Calculated properties

HSE06 hybrid DFT gives rhombohedral ordered TiPtGe$_{0.75}$Si$_{0.25}$ [R3m, rhombohedral] a computed largest gap near E$_{F}$ of 1.642 eV and a computed gap between the highest occupied and lowest unoccupied levels of 1.642 eV.

HSE12s predicts that monoclinic CoNi$_{2}$Cu$_{3}$ [Pm, monoclinic] has an average DOS within approximately ±0.4 eV of the Fermi level of 0.236 states/eV per atom, a spin polarization P close to the Fermi level of -19.21 % and a largest atomic spin magnetic moment of 2.360 μB.

r²SCAN+D3(BJ) predicts that NbWTe4 [Cm, monoclinic] has an a-axis length of 13.92 Å, a unit-cell parameter b of 3.622 Å, a cell length c of 6.255 Å, a calculated density of 8.387 g/cm3, an average distance from each atom to its closest neighbor of 2.733 Å and an interaxial angle β in the conventional cell of 98.76 deg.

GGA-PBEsol gives silicon-site palladium in stannite Cu$_{2}$HgSiTe$_{4}$ [I$\bar{4}$2m, tetragonal] (1 out of 4) a substitution energy of 0.39 eV.

DFT-LDA predicts that a (1 1 0)-oriented surface of cubic InNiGe [F$\bar{4}$3m, cubic] (film thickness 8.4 Å) has a work function Φ of 4.68 eV.

r²SCAN+rVV10 gives the (11-20) surface of Pb5Se2Te3 [R-3m] (6.7 Å film) a computed bandgap of 0.22 eV.

r²SCAN+rVV10 gives a (0 1 0)-oriented surface of monoclinic LaCoC [P2$_{1}$/c, monoclinic] (film thickness 12.5 Å) a work function Φ of 2.59 eV.

r2SCAN meta-GGA gives selenium-site antimony in cubic ordered Mg$_{0.75}$Cd$_{0.25}$Se [P$\bar{4}$3m, cubic] (1 out of 16) a M$_{tot}$ per cell of 1 μB and a largest atomic spin magnetic moment of 0.316 μB.

HSE06 hybrid DFT predicts that a neutral nitrogen vacancy (site 5 of 6) in orthorhombic Sc$_{4}$InGaN$_{6}$ [Pmm2, orthorhombic] (pure-element reservoirs, 24-atom supercell) (remark: doubtful: it includes the strain energy of another functional's geometry) has a formation energy E$_{f}$ of 3.38 eV.

HSE06 hybrid DFT predicts that a (1 0 1)-oriented surface of tetragonal Y$_{2}$ScCu$_{3}$ [P4/mmm, tetragonal] (film thickness 9.6 Å) has a computed bandgap of 0.00 eV.

HSE06 hybrid DFT gives phosphorus-site oxygen (site 1 of 2) in monoclinic In$_{3}$NPAs [Cm, monoclinic] (1 out of 6) a computed gap between the highest occupied and lowest unoccupied levels of 0.000 eV.

HSE06 hybrid DFT predicts that orthorhombic Ir$_{5}$Rh$_{3}$ [Cmmm, orthorhombic] has an average DOS within approximately ±0.4 eV of the Fermi level of 0.824 states/eV per atom.

rVV10 gives a neutral Ti-on-Co antisite (site 2 of 2) in TiCo4Al5 [P4/mmm] (40-atom cell, from the pure elements) (remark: doubtful: it includes the strain energy of another functional's geometry) a formation energy E$_{f}$ of 2.30 eV.

DFT-LDA predicts that cubic ScNiSn [F$\bar{4}$3m, cubic] has an average DOS within approximately ±0.2 eV of the Fermi level of 1.068 states/eV per atom and a mean carrier speed at the Fermi energy of 2.794 10⁵ m/s.

HSE06 hybrid DFT gives monoclinic SnSi$_{4}$C [Cm, monoclinic] an average DOS within approximately ±0.4 eV of the Fermi level of 0.084 states/eV per atom.

rev-vdW-DF2 predicts that a two-dimensional (2D) nanosheet of monoclinic SbSeO [C2, monoclinic] (2 ML) has a computed bandgap of 1.31 eV.

DFT-LDA gives chromium-site antimony in hexagonal BaCrS$_{3}$ [P6$_{3}$/mmc, hexagonal] (1 out of 6) an average DOS within approximately ±0.4 eV of the Fermi level of 0.427 states/eV per atom, a spin polarization P close to the Fermi level of 66.63 %, a M$_{tot}$ per cell of 8.994 μB and a largest atomic spin magnetic moment of 1.922 μB.

r2SCAN meta-GGA predicts that a (1 1 0)-oriented surface of tetragonal NbRhAu [I4mm, tetragonal] (film thickness 4.7 Å) has an average DOS within approximately ±0.2 eV of the Fermi level of 0.759 states/eV per atom.

WC gives a (0 1 0)-oriented surface of orthorhombic W$_{2}$MoVO$_{8}$ [Cmmm, orthorhombic] (film thickness 6.8 Å) (remark: doubtful) a magnetic moment per atom of 0.08 Bohr magnetons per atom.

BEEF-vdW predicts that a two-dimensional (2D) nanosheet of monoclinic Hf$_{3}$Ta$_{2}$Se$_{10}$ [C2/m, monoclinic] (2 ML) has an average DOS within approximately ±0.2 eV of the Fermi level of 0.355 states/eV per atom.

PET-OMat-S (machine-learned potential) predicts that SrCa3Au2P2 [Cm] has a volume per atom of 28.6 Å^3/atom.

GGA-PBEsol predicts that monoclinic Sc$_{6}$GeSe$_{2}$S$_{3}$ [C2/m, monoclinic] has a volume per atom of 18.4 Å^3/atom.

MACE-MPA-0 (machine-learned potential) gives In substituting for Pd (13-fold site) in Pd6CuSn2 [P42/mnm] (1 in 24) a substitution energy of 0.73 eV.

HISS gives a (1 1 0)-oriented surface of zircon-type scandium vanadate (film thickness 12.0 Å) a computed bandgap of 4.79 eV. Measurements on bulk ScVO4 (I41/amd) find an optical gap of 3.49 eV (77 K, lowest band of the luminescence excitation spectrum).

r²SCAN+D3(BJ) gives triclinic Be$_{4}$Si$_{4}$SbNAs$_{6}$ [P1, triclinic] an E$_{onset}$ (α = 10 μm⁻¹) of 2.663 eV, a 589 nm reflectivity of 32.63 %, a refractive index at 589 nm of 3.651, a k at 589 nm of 0.213, a refractive index at 193 nm of 1.767 and a k at 193 nm of 2.746.

DFT-LDA predicts that rhombohedral Zn$_{2}$BiSbO$_{6}$ [R$\bar{3}$, rhombohedral] has a computed largest gap near E$_{F}$ of 2.176 eV and a computed gap between the highest occupied and lowest unoccupied levels of 2.176 eV.

GGA-PBEsol predicts that scandium-site titanium in tetragonal SrScSb [P4/nmm, tetragonal] (1 out of 8) has an a-axis length of 4.498 Å, a cell length c of 8.548 Å, an average distance from the dopant site to its 8 nearest neighbors of 3.035 Å and a lattice volume change on a per-atom basis of -1.008 %.

r2SCAN meta-GGA predicts that the (100) surface of Ag2AsSe3 [Imm2] (9.1 Å film) has an average distance from each atom to its closest neighbor of 2.427 Å, a vertical distance between the film's topmost and bottommost nuclei of 7.642 Å and a shortest interatomic distance d$_{min}$ of 2.296 Å.

HSE06+D3 gives monoclinic ordered PtS$_{1.5}$Se$_{0.5}$ [P2$_{1}$/m, monoclinic] a computed bandgap of 1.04 eV.

r2SCAN meta-GGA predicts that vanadium-site indium (6-fold site) in tetragonal V$_{3}$B$_{2}$ [P4/mbm, tetragonal] (1 out of 18) has an a-axis length of 5.740 Å, a cell length c of 3.050 Å, an average distance from the dopant site to its 6 nearest neighbors of 2.409 Å and a lattice volume change on a per-atom basis of 2.893 %.

r2SCAN meta-GGA predicts that a (10$\bar{1}$0)-oriented surface of hexagonal SrTe (strontium telluride) [P6$_{3}$/mmc, hexagonal] (film thickness 11.9 Å) has a surface energy of 0.50 J m-2.

HISS gives the (010) surface of MgZn3S4 [Cm] (7.7 Å film) an ionization potential of 7.35 eV.